Calculated properties

When Cu3PTe4 (space group I-42m, No. 121) is calculated with r²SCAN, the cell volume per atom is 26 Å³ per atom.
We ran PBEsol on EuAgTeF (space group P4/nmm, No. 129) (ε = +3% along [110], all other strain components zero) and found that its magnetic moment per atom is 1.7 μ_B/atom.
When elemental gallium (Ga) (space group Pm-3n, No. 223) is calculated with PBEsol, the cell volume per atom is 18 Å³ per atom. In the lab, Ga (Cmcm) shows a volume of 18.63 Å³/atom (220 K, diffraction).
When Au2Ga (space group Fm-3m, No. 225) is calculated with r²SCAN, the C44 is 16.40 GPa, the Poisson's ratio (Voigt–Reuss–Hill average) is 0.457, the longitudinal wave speed cL in a polycrystal is 3.037 km s⁻¹, the speed of sound (shear waves, polycrystal) is 0.858 km s⁻¹ and the elastic Debye temperature θD is 109.6 K.